First-principles data

crystal, space group, system, method, remark, mean atomic volume [Å3/atom], experiment
Sc6SeS5, C2/m, -, r2SCAN, -, 18, -
Sc4AsS3, I4/mmm, -, r2SCAN, -, 18, -
Sr2Au, C2/m, -, r²SCAN+rVV10, -, 37, -
CuAl0.625In0.375Se2, I-42d, random alloy, r2SCAN, -, 23, -
Ti3Si0.25As0.75, P42/n, substitutionally disordered alloy, r2SCAN, -, 16, -
CoInCl6, C2, -, r²SCAN+U+rVV10, -, 23, -
CeYC2Cl2, Cm, -, r²SCAN+rVV10, -, 21, -
Sr14Sn3As12, R3, -, r²SCAN+rVV10, -, 29, -
Sc0.125Y0.875VO4, I41/amd, substitutionally disordered alloy, r2SCAN, -, 13, -
Mo2.5V2.5Si3, I4/mcm, random alloy, r2SCAN, -, 14, -
Ag0.5Hf0.5, P63/mmc, random alloy, r2SCAN, -, 20, -
GdCuO2, P63/mmc, -, r2SCAN, -, 16, -
La0.875Y0.125VO3, P21/c, substitutionally disordered alloy, r²SCAN+U, -, 12, -
W0.65Pt0.35Se2, P63/mmc, substitutionally disordered alloy, r²SCAN+rVV10, "The cell didn't keep the structure that is given, since its atoms moved up to 1.4 Å from their sites, so its values are those of a distorted form", 22, -
perovskite CaFeO3, Pnma, -, r2SCAN, -, 11, -
CaV0.875Sn0.125O3, Pnma, random alloy, r²SCAN+U, -, 11, -
MgW0.75Mo0.25O4, P2/c, substitutionally disordered alloy, r2SCAN, -, 11, -
Mo0.375W0.625O3, P21/c, substitutionally disordered alloy, r2SCAN, -, 13, -
In0.938Co0.062Sb, F-43m, substitutionally disordered alloy, r²SCAN+rVV10, -, 34, -
Fe0.75Co0.25Sn2, I4/mcm, substitutionally disordered alloy, r2SCAN, -, 19, -
La3P2, P-3m1, -, r²SCAN+rVV10, -, 32, -
Ge0.733Y0.267Te, Fm-3m, substitutionally disordered alloy, r²SCAN+rVV10, "The cell didn't keep the structure that is given, since its atoms moved up to 1.3 Å from their sites, so its values are those of a distorted form", 29, -
Ba0.65Ca0.35MoO4, I41/a, substitutionally disordered alloy, r2SCAN, -, 15, -
pyrite-type MgO2, -, -, r2SCAN, -, 9, -
Fe3Se4, C2/m, -, r2SCAN, -, 21, volume 17.70 Å³/atom (diffraction)
CuAu-I-type MnPt, -, -, r2SCAN, -, 15, volume 14.66 Å³/atom (diffraction)
Ti5TaC4, C2/m, -, r2SCAN, -, 12, -
InPAs (As content 62.2%), F-43m, substitutionally disordered alloy, r²SCAN+rVV10, -, 27, -
Cr0.5Ni0.5B, Cmcm, random alloy, r2SCAN, -, 8, -
(Lu0.9Bi0.1)2Sn2O7, Fd-3m, substitutionally disordered alloy, r2SCAN, -, 13, -
PtV2S6, C2/m, -, r²SCAN+rVV10, -, 18, -
BeSSe (Se content 36.9%), F-43m, substitutionally disordered alloy, r2SCAN, -, 15, -